{"compound": "monoclinic titanium orthosilicate (TiSiO4)", "space_group": "P2", "system": "+1.2% (001) biaxial strain", "method": "PBE", "V/N [A^3/atom]": 17.0}
{"compound": "monoclinic ordered WSe0.5Te1.5", "space_group": "Pm", "system": "+1.5% uniaxial strain parallel to [010]", "method": "rev-vdW-DF2", "electronic density of states near the Fermi level (within about 0.4 eV) [states/eV per atom]": 0.270, "energy relative to the unstrained structure [meV atom⁻¹]": 1.906, "uniaxial stress σ (positive in tension) [GPa]": 1.571}
{"compound": "orthorhombic SnF2Br2", "space_group": "Cmmm", "method": "PBE+D3(BJ)", "volumetric mass density [g/cm³]": 3.718, "average nearest-neighbor distance ⟨d_NN⟩ [Å]": 2.257, "lattice constant a [Å]": 4.241, "lattice constant b [Å]": 15.74, "unit-cell parameter c [Å]": 4.236, "mean distance between the tin site and the 4 closest atoms [Å]": 2.119}
{"compound": "InGaS2", "system": "sheet, on the lattice of InGaSe2", "method": "PBE+D3(BJ)", "remark": "doubtful", "electron affinity [eV]": 4.91}
{"compound": "rhombohedral AlAgAu2Li4", "space_group": "R-3m", "method": "PBE", "remark": "doubtful: it includes the strain energy of another functional's geometry", "heat of formation [eV atom⁻¹]": -0.38}
{"compound": "MnVO2S2", "space_group": "Pm", "method": "PBE", "remark": "doubtful: it includes the strain energy of another functional's geometry", "heat of formation [eV atom⁻¹]": -1.20}
{"compound": "orthorhombic ordered Sn0.75Si0.25O2", "space_group": "Pmmm", "system": "Pmmm atomic arrangement with 0% mixed pairs", "method": "WC", "computed E_g [eV]": 0.60}
{"compound": "monoclinic ordered In0.5Ga0.25Al0.25N", "space_group": "Pm", "system": "+2% uniaxial strain parallel to [001]", "method": "HSE06@PBE", "computed direct band gap [eV]": 1.665}
{"compound": "CsCl-type MnHg", "space_group": "Pm-3m", "method": "PBEsol", "remark": "not the ground state", "magnetic moment per atom [μB/atom]": 1.86}
{"compound": "tetragonal Sr2MgTeO6", "space_group": "P4/mmm", "system": "P4/mmm atomic arrangement with 67% mixed pairs", "method": "r2SCAN", "computed E_g [eV]": 1.66}
{"compound": "hexagonal LuBe2N2Cl", "space_group": "P-6m2", "method": "MS2", "remark": "doubtful", "orientationally averaged effective hole mass (harmonic average) [m_e]": 1.070}
{"compound": "cubic barium fluorohydride (BaHF)", "space_group": "F-43m", "method": "GW (G₀W₀@PBE)", "computed E_g [eV]": 6.32}
{"compound": "Sc2BiFeO6", "space_group": "Cm", "method": "PBE+U", "remark": "doubtful", "orientationally averaged effective hole mass (harmonic average) [m_e]": 1.303}
{"compound": "zinc-blende AlAs", "space_group": "F-43m", "measured": "volume = 22.67 Å³/atom (diffraction)", "method": "GFN1-xTB (tight binding)", "V/N [A^3/atom]": 21.7}
{"compound": "orthorhombic ordered AlP0.5As0.25Sb0.25", "space_group": "Pmm2", "system": "-2% (010) biaxial strain", "method": "r2SCAN", "energy relative to the unstrained structure [meV atom⁻¹]": 9.206, "⟨σ_∥⟩ (tension positive) [GPa]": -3.269}
{"compound": "cubic ordered SrZr0.5Ti0.5O3", "space_group": "Fm-3m", "method": "TPSS", "computed direct band gap [eV]": 2.514}
{"compound": "GeCrTe3", "system": "sheet, biaxially strained in plane by +1.2%", "method": "HSE06", "ionisation energy [eV]": 5.49}
{"compound": "monoclinic ordered In0.25Ga0.25Al0.5Sb0.25As0.75", "space_group": "Pm", "system": "at p = 2 GPa", "method": "PBEsol", "V/N [A^3/atom]": 24.9}
{"compound": "rhombohedral Al3Ba3SiGe2", "space_group": "R32", "system": "+4.5% (0001) biaxial strain", "method": "PBE", "lattice constant a [Å]": 7.908, "unit-cell parameter c [Å]": 15.11, "volumetric mass density [g/cm³]": 4.055, "average nearest-neighbor distance ⟨d_NN⟩ [Å]": 2.954, "shortest Si nearest-neighbour distance [Å]": 2.594, "longest Si–X distance (X = first-shell neighbor) [Å]": 2.594}
{"compound": "hexagonal MnScSi", "space_group": "P-62m", "system": "spin-unpolarized", "method": "PBE", "remark": "doubtful", "electronic density of states near the Fermi level (within about 0.4 eV) [states/eV per atom]": 1.122}
{"compound": "trigonal Pb6S5Se", "space_group": "P-3m1", "system": "+3% (0001) biaxial strain", "method": "PBE", "lattice constant a [Å]": 4.400, "unit-cell parameter c [Å]": 20.31, "volumetric mass density [g/cm³]": 7.229, "average nearest-neighbor distance ⟨d_NN⟩ [Å]": 3.046, "shortest Se nearest-neighbour distance [Å]": 3.115, "longest Se–X distance (X = first-shell neighbor) [Å]": 3.115}
{"compound": "orthorhombic ordered Ge0.25Si0.75", "space_group": "Fmm2", "method": "GFN1-xTB (tight binding)", "V/N [A^3/atom]": 23.7}
{"compound": "trigonal Ta5HfC6", "space_group": "P-3m1", "method": "r2SCAN", "electronic density of states near the Fermi level (within about 0.4 eV) [states/eV per atom]": 0.281}
{"compound": "MgZn2O3", "space_group": "P3m1", "system": "+1.5% biaxial strain in the (0001) plane", "method": "PET-OMAD-S (machine-learned potential)", "energy relative to the unstrained structure [meV atom⁻¹]": 3.223, "⟨σ_∥⟩ (tension positive) [GPa]": 2.857}
{"compound": "hexagonal PbTaSe2", "space_group": "P-6m2", "system": "-3% strain along [11-20], no Poisson relaxation", "method": "LDA", "remark": "doubtful", "energy relative to the unstrained structure [meV atom⁻¹]": 10.10}
{"compound": "Hf4ZrW3C8", "space_group": "Cm", "system": "+2.4% biaxial strain in the (001) plane, other dimensions held", "method": "r2SCAN", "electronic density of states near the Fermi level (within about 0.4 eV) [states/eV per atom]": 0.256}
{"compound": "cubic CoGaO3", "space_group": "Pm-3m", "method": "LDA", "remark": "doubtful", "largest on-site spin moment [μ_B]": 1.076}
{"compound": "TiTa2NbN4", "space_group": "R3m", "system": "at 4 GPa", "method": "LDA", "electronic density of states near the Fermi level (within about 0.2 eV) [states/eV per atom]": 0.429}
{"compound": "orthorhombic CoPdLa2Si4", "space_group": "Amm2", "system": "at p = 4 GPa", "method": "PBEsol", "longest Pd–X distance (X = first-shell neighbor) [Å]": 2.474, "relative volume variation [%]": -3.428}
{"compound": "triclinic ordered CdSn0.5Ge0.5As2", "space_group": "P1", "method": "r2SCAN", "electronic density of states near the Fermi level (within about 0.4 eV) [states/eV per atom]": 0.143, "energy relative to the I-4 ordering [meV atom⁻¹]": 60.01}
{"compound": "TiAl3N4", "space_group": "P-43m", "method": "SevenNet-l3i5 (machine-learned potential)", "heat of formation [eV atom⁻¹]": -1.29}
{"compound": "lonsdaleite (C)", "space_group": "P63/mmc", "measured": "C (diamond, Fd-3m): smallest direct gap = 7.12 eV (natural diamond, onset of direct absorption, optical absorption)", "method": "GW (G₀W₀@PBE)", "computed direct band gap [eV]": 6.671}